Computed values

Li3ZnGa2AlS7 (#1) by r2SCAN+rVV10 => compression modulus 55 GPa
Ba2SrMgTa2O9 (#156), (11-20) facet by r2SCAN => surface energy 1.27 J/m^2
Eu3Ag2 (#148) by r2SCAN => mass density 7.13 g/cc, decomposition energy (negative if stable) 2 meV/atom, crystal binding energy relative to isolated atoms 2.71 eV atom⁻¹, DOS at the Fermi level 0.73 per eV per atom
Na2C2O4 (P21/c) by G₀W₀@r2SCAN => calculated minimum direct gap minus fundamental gap from G0W0, excluding exciton binding 0.00 eV
ordered Mg0.8Cd0.2Te (#156) by r2SCAN+rVV10 => mass density 4.18 g/cc, decomposition energy (negative if stable) 1 meV/atom, crystal binding energy relative to isolated atoms 3.04 eV atom⁻¹
Na8(O2)(OH)6 (#2), (-111) facet by r2SCAN+rVV10 => surface energy 0.31 J/m^2
NiMnF8 (#13) by r2SCAN+rVV10 => mass density 4.10 g/cc, decomposition energy (negative if stable) 8 meV/atom, crystal binding energy relative to isolated atoms 3.65 eV atom⁻¹
Zr5In7Ga5Sn3 (#87), (211) facet by r2SCAN => surface energy 0.84 J/m^2
MnPd4In (#63), (010) facet by RPBE => adsorption energy of atomic oxygen at the GGA-RPBE level 0.49 eV, ΔE_CO* (RPBE) -0.90 eV, E_ads(O) − E_ads(CO) (RPBE) 1.39 eV
barium cyanamide (BaCN2) (#166) by r2SCAN+rVV10 => average volume per atom 20.2 Å^3/atom
Cs3InI4 (#229) by r2SCAN+rVV10 => mass density 4.80 g/cc, decomposition energy (negative if stable) 35 meV/atom, crystal binding energy relative to isolated atoms 2.78 eV atom⁻¹
Hf9Re4Co (P63/mmc) by r2SCAN => average volume per atom 19.0 Å^3/atom
Ba3La2Si3O12 (Ia-3d) by HSE06 => calculated min. direct gap 3.86 eV
RhIrCu2B2 (#9) by r2SCAN => compression modulus 202 GPa
Rb2BaSc9Hf6N18 (#162) by r2SCAN => decomposition energy (negative if stable) 30 meV/atom, DOS at the Fermi level 0.08 per eV per atom
Sc2Hf3N6 (#166) by r2SCAN+rVV10 => average volume per atom 11.4 Å^3/atom
Bi4Ru3O12 (#220) by HSE06 => calculated min. direct gap 1.69 eV, calculated band gap including spin-orbit coupling 1.46 eV
Ca9CdO10 (#12) by G₀W₀@r2SCAN, before the exciton => calculated fundamental gap from G0W0 without electron–hole interaction 5.49 eV
CsIr4Al2Ge2 (#123) by r2SCAN => calculated energy gap 0.00 eV
WZ aluminum arsenide by G0W0 with spin-orbit coupling => calculated energy gap 2.67 eV [expt.: AlAs (F-43m): band gap 2.16 eV]
LiLa3GeS7 (P63), (10-10) surface, against: water by band alignment in G0W0 (on r2SCAN's bands) (remark: about 1.0 eV less on a face of like energy) => G0W0 ionization potential 6.73 eV, E_vac − E_CBM (G_0W_0) 3.48 eV, G0W0 driving force for oxygen evolution at pH 7 1.48 eV
Cs2RbYH5F (I4mm) by r2SCAN => mass density 3.29 g/cc, crystal binding energy relative to isolated atoms 2.80 eV atom⁻¹
fluorite-type platinum dialuminide (#225), (331) facet by r2SCAN => surface energy 1.49 J/m^2
Ta2W3Au2 (#139) by PBEsol => E_f -0.07 eV atom⁻¹